DFT results

[r2SCAN+rVV10] CsBr3 (Pnma, #62): cell volume per atom = 37.9 A^3/atom
[r2SCAN+D4] PICl6 (P1, #1): cell volume per atom = 32.2 A^3/atom
[r2SCAN+rVV10] Mn2CrTi2N5 (R3m, #160): cell volume per atom = 10.2 A^3/atom
[r2SCAN+rVV10] HgAu2S2 (I-42d, #122): cell volume per atom = 26.1 A^3/atom
[PBE] Mg6SiSb2Te (P21): cell volume per atom = 28.4 A^3/atom
[optB86b-vdW] SnCl2 (P31m, #157): cell volume per atom = 25.8 A^3/atom [lab value: SnCl2 (Pnma): volume = 26.49 Å³/atom (diffraction)]
[PBE] Ta3Fe5B2 (P4/mbm, #127), non-spin-polarized: cell volume per atom = 11.4 A^3/atom
[r2SCAN] LuAsSe (Pnma, #62): cell volume per atom = 21.2 A^3/atom
[r2SCAN] SrWTeO6 (P-421m): cell volume per atom = 15.4 A^3/atom
[HSEsol] AgGaSnSe4 (I-4, #82): cell volume per atom = 26.4 A^3/atom
[HSE06] bixbyite Al2O3 (Ia-3): cell volume per atom = 8.7 A^3/atom [lab value: Al2O3 (R-3c): volume = 8.49 Å³/atom (diffraction)]
[r2SCAN] CuNi(TeO3)2 (P2_1/c, #14): cell volume per atom = 11.9 A^3/atom
[r2SCAN] CoAlH6 (R-3, #148): cell volume per atom = 6.8 A^3/atom
[r2SCAN] Cs2YAlF6 (Fm-3m, #225): cell volume per atom = 20.8 A^3/atom
[r2SCAN] ScC6 (R-3m): cell volume per atom = 9.2 A^3/atom
[r2SCAN+rVV10] RbAgS (P-6m2, #187): cell volume per atom = 26.4 A^3/atom
[PBE] CoP3 (Im-3, #204): cell volume per atom = 14.4 A^3/atom [lab value: volume = 14.33 Å³/atom (diffraction)]
[PBE] Ca2ScTe3 (P6_3/mcm, #193): cell volume per atom = 30.3 A^3/atom
[r2SCAN] ThTiO4 (I41/amd): cell volume per atom = 14.9 A^3/atom
[r2SCAN] chalcopyrite CuGaSe2 (I-42d): cell volume per atom = 21.8 A^3/atom [lab value: volume = 21.76 Å³/atom (293 K, diffraction)]
[r2SCAN] Na4PbO4 (P-1): cell volume per atom = 15.4 A^3/atom
[r2SCAN] Ta6CN2 (P-31m, #162): cell volume per atom = 13.4 A^3/atom
[r2SCAN] Ag2WS4 (I-42m, #121): cell volume per atom = 25.5 A^3/atom
[r2SCAN+rVV10] Bi25O24Cl27 (P1, #1): cell volume per atom = 21.0 A^3/atom